Simulation summary

crystal & space group & case & observed & functional & remark & result \\
\hline
Sr2Pd4Ge3Si & P-4m2 & - & - & GGA-PBEsol & - & density of states within about 0.4 eV of the Fermi level 0.495 states/eV per atom \\
Ti$_{6}$TeSe & Pm-3 & - & - & DFT-LDA & doubtful: it includes the strain energy of another functional's geometry & energy of mixing from Ti3Te and Ti3Se in the Pm-3n structure 17.30 meV/atom \\
Ga$_{5}$P$_{2}$AsSb$_{2}$ & C2 & - & - & SG4 & - & computed gap between filled and empty levels 0.192 eV \\
Ni$_{8}$AgCu$_{3}$Sn$_{4}$ & P4/mmm & Sn-site Zn (next to 4 Ag, 2 Cu and 8 Ni), 1/8 substitution & - & GGA-PBEsol & - & density of states within about 0.4 eV of the Fermi level 0.501 states/eV per atom \\
Ba2TlPCl2 & P-6m2 & (11-20) surface, 6.7 Å film & - & PBE0@PBE & - & computed band gap 1.5 eV \\
Ag$_{4}$ZnCdSi$_{2}$S$_{4}$Se$_{4}$ & P1 & - & - & HSE & - & density 4.938 g/cm³; mean distance to the nearest neighbour 2.320 Å; lattice constant a 7.187 Å; lattice constant b 7.233 Å; lattice constant c 7.860 Å; mean distance from Zn to its 4 nearest neighbours 2.471 Å \\
Sr$_{2}$La$_{4}$Sn$_{3}$O$_{2}$(101) slab & I4/mmm & 14.5 Å thick & - & GGA-PBEsol & - & work function 2.6 eV \\
VCr7 & I4/mmm & (100) surface, 4.0 Å film & - & HSE & - & work function 4.7 eV \\
Ni$_{4}$GeSi(100) slab & Pmn2$_{1}$ & 5.6 Å thick & - & GGA-PBEsol & - & surface energy 2.0 J/m² \\
LiLuS$_{2}$ & I4$_{1}$/amd & - & - & GGA-PBEsol & - & formation energy -1.9 eV per atom \\
Rb$_{4}$OBr$_{2}$(100) slab & I4/mmm & 10.8 Å thick & - & HSE & - & electron affinity 1.3 eV \\
Mg$_{6}$In$_{2}$N(111) slab & Fm-3m & 15.3 Å thick & - & HSE & - & density of states within about 0.2 eV of the Fermi level 0.366 states/eV per atom \\
ThNAt & P4/nmm & freestanding sheet, 3 layers thick & - & rVV10 & - & electron affinity 3.2 eV \\
m-ZrO$_{2}$ & - & - & band gap = 5.5 eV & DD-PBE0 & - & computed widest gap near the Fermi level 5.643 eV; computed gap between filled and empty levels 5.643 eV \\
ZrNb2MoS8 & P3m1 & neutral Mo-on-Nb antisite (site 2 of 2), 36-atom cell & - & r²SCAN & doubtful & net spin moment of the cell 3.025 μB \\
Sc$_{2}$Se$_{3}$(010) slab & P2$_{1}$/m & 9.5 Å thick & - & r2SCAN+D3(BJ)-ATM & - & surface energy 0.9 J/m² \\